Calculated properties

Task: estimate the GGA-PBE result for ordered Sc$_{0.75}$Ga$_{0.25}$N in Pm, monoclinic.
Answer: volumetric mass density 4.133 g/cm³, average nearest-neighbor distance 2.080 angstrom, a-axis lattice constant 4.544 angstrom, cell length b 3.622 angstrom, cell length c 6.363 angstrom and conventional unit cell angle β 90.02 degrees

Q: What does GGA-PBEsol give for GeO$_{3}$Sn in Amm2, orthorhombic?
A: The conduction-band effective mass is 0.35 m_0.

Task: estimate the CHGNet 0.3.0 (machine-learned potential) result for MnRhCoSn in F-43m (at 15 GPa).
Answer: atomic volume 14 Å³ per atom

Q: What does GGA-PBEsol give for Li3Ni3AgO8 in R-3m (+3% biaxial strain in the (0001) plane, other dimensions held)?
A: The average nearest-neighbor distance is 1.974 angstrom, the shortest bond length from Ni to its first coordination sphere is 1.896 angstrom and the maximum distance from Ni to its first-shell neighbors is 2.118 angstrom.

Task: estimate the GGA-PBEsol result for Ca$_{2}$F$_{6}$Mg$_{2}$O in Pmmn, orthorhombic (remark: doubtful).
Answer: directionally averaged hole effective mass (harmonic mean) 8.236 m_0

Q: What does GGA-PBE give for Ba2HfZrO6 in P4/mmm (at 6 GPa) (remark: doubtful)?
A: The directionally averaged hole effective mass (harmonic mean) is 1.234 m_0.

Experiment gives MoP (hexagonal WC-type, P-6m2) a Debye temperature of 573 K (single crystal, calorimetric, specific heat).
Task: estimate the GGA-PBEsol result for MoP in I41md.
Answer: θ$_{D}$ from elastic constants 552.7 K

Task: estimate the PBEsol0 result for NaMgF$_{3}$ (sodium magnesium fluoride) in Pnma, orthorhombic (+0.75% biaxial strain in the (001) plane).
Answer: computed bandgap energy 10.0 eV

Task: estimate the r²SCAN result for GaIn$_{2}$Sb$_{3}$ in I-4m2, tetragonal (remark: doubtful: the result may have an error that comes from the set-up or the analysis).
Answer: lowest optical phonon frequency at Γ (imaginary shown as negative) -31.29 1/cm

Task: estimate the GGA-PBEsol result for ordered Zr$_{0.5}$Hf$_{0.5}$O$_{2}$ in R-3m, rhombohedral (on the lattice of ZrTiO4).
Answer: bulk modulus B 358 GPa

Q: What does GGA-PBEsol give for RuSi$_{2}$ in I4/mmm, tetragonal?
A: The electronic DOS in a window of about ±0.2 eV centered on the Fermi energy is 0.616 states/eV per atom and the average v$_{F}$ is 4.897 10⁵ m/s.

Task: estimate the GGA-PBEsol result for B2 ruthenium aluminide in Pm-3m, cubic.
Answer: electronic DOS in a window of about ±0.2 eV centered on the Fermi energy 0.778 states/eV per atom and average v$_{F}$ 5.671 10⁵ m/s

Q: What does GGA-PBEsol give for CoNiPt in Imm2, orthorhombic (+1.5% uniaxial strain along [100])?
A: The maximum distance from Ni to its first-shell neighbors is 2.661 angstrom and the mean strain normal to the load axis is -0.429 %.

Task: estimate the GGA-PBEsol result for C$_{3}$GeSi$_{4}$ in P-43m, cubic (+3% biaxial strain in the (001) plane).
Answer: atomic volume 13 Å³ per atom

Task: estimate the PBE0 result for ordered AlSb$_{0.25}$As$_{0.75}$ in P3m1, trigonal.
Answer: computed bandgap energy 2.1 eV

Task: estimate the GGA-PBE result for MoO$_{9}$W$_{2}$ in Cmmm, orthorhombic.
Answer: bulk modulus B 171 GPa